| Compound | Space group | System | observed | Method | Remark | Result |
|---|---|---|---|---|---|---|
| monoclinic ordered In0.5Ga0.5SbSeTe2 | Pm | - | - | r²SCAN+D3(BJ) | - | energy of formation -0.27 eV/atom |
| rhombohedral Zr3N | R-3c | (10-10) slab, t_film = 8.1 Å | - | DFT (r2SCAN) | - | surface energy 2.05 J/m2 |
| monoclinic Sr3Au2Al7 | C2/m | indium dopant on an aluminum site (In_Al) (7-fold site), 1/21 substitution | - | SG4 | doubtful: it includes the strain energy of another functional's geometry | substitution energy 0.04 eV |
| monoclinic TiSnTaS6 | Cm | - | - | r²SCAN+D3(BJ) | - | lattice constant a 13.16 Å; lattice constant b 3.479 Å; lattice constant c 8.466 Å; density 4.792 g/cm³; mean distance to the nearest neighbour 2.451 Å; β of the conventional cell 105.1 ° |
| tetragonal BaAg4As2 | P4_2/mnm | (0 0 1) slab, t_film = 6.4 Å | - | HISS | - | theoretical band gap 0.00 eV |
| tetragonal ordered HgS0.25Se0.25Te0.5 | I-42m | - | - | hybrid DFT (HSE06) | - | theoretical gap between filled and empty levels 0.000 eV |
| tetragonal BaHfN2 | P4/nmm | tantalum dopant on a hafnium site (Ta_Hf), 1/8 substitution | undoped BaHfN2 (P4/nmm): band gap 2.17 eV (polycrystal, optical absorption edge) | hybrid DFT (HSE06) | doubtful: the k-mesh, or the interpolation on it, may be too coarse | theoretical widest gap near the Fermi level 1.767 eV; net spin moment of the cell 0.000 μB; largest spin moment on one atom 0.000 μB |
| orthorhombic MgScGa | Pnma | (0 0 1) slab, t_film = 8.3 Å | - | DFT (r2SCAN) | - | mean distance to the nearest neighbour 2.780 Å; distance between the film's outermost nuclei 7.531 Å; shortest distance between two atoms 2.697 Å |
| tetragonal ordered VMo0.5W0.5O5 | P-4 | - | - | DFT (r2SCAN) | doubtful | mean electron mass 1.10 m_e |
| orthorhombic BeZnSe2 | Pmn2_1 | (1 1 0) slab, t_film = 10.2 Å | - | r²SCAN+rVV10 | - | ionization energy 5.61 eV |
| orthorhombic Fe2Pd7 | Fmmm | - | - | DFT (r2SCAN) | - | lattice constant a 3.956 Å; lattice constant b 11.10 Å; lattice constant c 11.88 Å; density 10.91 g/cm³; mean distance to the nearest neighbour 2.635 Å; shortest distance between two atoms 2.625 Å |
| Ir2Co3 | I4/mmm | (110) surface, 7.5 Å film | - | DFT (PBEsol) | - | work function 5.24 eV |
| L10 titanium aluminide | - | tantalum dopant on a titanium site (Ta_Ti), 1/16 substitution | - | DFT (r2SCAN) | - | substitution energy 0.24 eV |
| rhombohedral CaLaY2In8 | R3m | - | - | BLYP | doubtful: it includes the strain energy of another functional's geometry | energy of mixing from CaY3In8 and CaLa3In8 in the R3m structure 7.506 meV/atom |
| tetragonal Ca2Pd3AuAs4 | P-4m2 | neutral arsenic-site vacancy (V_As) (site 2 of 3), 40-atom supercell | - | hybrid DFT (HSE06) | - | density of states within about 0.4 eV of the Fermi level 0.345 states/eV per atom |
| Ga2S2Te | Cc | (010) surface, 10.4 Å film | - | DFT (PBEsol) | - | theoretical band gap 0.89 eV |
| monoclinic CaZnAs | C2/m | (0 1 0) slab, t_film = 6.3 Å | - | DFT (PBEsol) | - | ionization energy 3.53 eV |
| orthorhombic Ca3Ga2Ge2 | Immm | (0 1 0) slab, t_film = 6.7 Å | - | hybrid DFT (HSE06) | doubtful | density of states within about 0.2 eV of the Fermi level 0.356 states/eV per atom |
| monoclinic ordered Hf0.5Ti0.5S2 | P2_1 | (1 0 0) slab, t_film = 11.6 Å | - | DFT (PBEsol) | - | ionization energy 6.01 eV |
| Ti2Ta2Ge3Si5 | C2 | As substituting for Si (next to 4 Ge, 5 Si, 3 Ta and 2 Ti), 1 in 10 | - | DFT (r2SCAN) | - | substitution energy 0.35 eV |
| tetragonal strontium hafnate | I4/mcm | - | SrHfO3 (monoclinic): formation enthalpy -1827 kJ/mol | SevenNet-0 (machine-learned potential) | - | energy of formation -3.43 eV/atom |
| tetragonal PdPt2Si2 | P4/mbm | - | - | mBEEF | - | volume 13.9 Å³/atom |
| trigonal ordered In0.25Al0.75As0.5Sb0.5 | P3m1 | (11-20) slab, t_film = 8.5 Å | - | optB88-vdW | doubtful: it includes the strain energy of another functional's geometry | surface energy 0.49 J/m2 |
| tetragonal ordered Hf0.8Zr0.2Co | P4/mmm | (1 1 0) slab, t_film = 4.4 Å | - | DFT (r2SCAN) | doubtful | work function 3.90 eV |
| rhombohedral PtNi3O6 | R3 | neutral antisite platinum on the nickel sublattice (Pt_Ni) (site 1 of 3), 40-atom supercell | - | r²SCAN+rVV10 | - | net spin moment of the cell 0.000 μB; largest spin moment on one atom 1.606 μB |
| triclinic Te2O3F2 | P-1 | - | a = 5.153, b = 6.257, c = 6.888 Å (single crystal, single-crystal X-ray diffraction, on the paper's own axes) | HSE06+D3 | - | lattice constant a 5.225 Å; lattice constant b 6.234 Å; lattice constant c 6.984 Å |
| CuAl5 | Pmmm | (110) surface, 6.7 Å film | - | DFT (LDA) | - | density of states within about 0.2 eV of the Fermi level 0.465 states/eV per atom |
| PdAl3 | P21/m | Cd substituting for Al (3-fold site), 2.08% Cd | - | DFT (r2SCAN) | - | density of states within about 0.4 eV of the Fermi level 0.251 states/eV per atom |
| Li2NbF6 | P-31m | (10-10) surface, 4.3 Å film | - | DFT (r2SCAN) | - | density of states within about 0.2 eV of the Fermi level 1.385 states/eV per atom |
| rhombohedral Sc2BiTe | R-3m | (11-20) slab, t_film = 6.2 Å | - | hybrid DFT (HSE06) | - | work function 3.59 eV |
| tetragonal MgSc2CSb | P4/mmm | neutral antisite magnesium on the scandium sublattice (Mg_Sc), 30-atom supercell | - | MS-PBEl | - | density of states within about 0.4 eV of the Fermi level 0.365 states/eV per atom |
| hexagonal Cu7Zn2 | P-62m | (10-10) slab, t_film = 6.0 Å | - | hybrid DFT (HSE06) | - | density of states within about 0.2 eV of the Fermi level 0.277 states/eV per atom |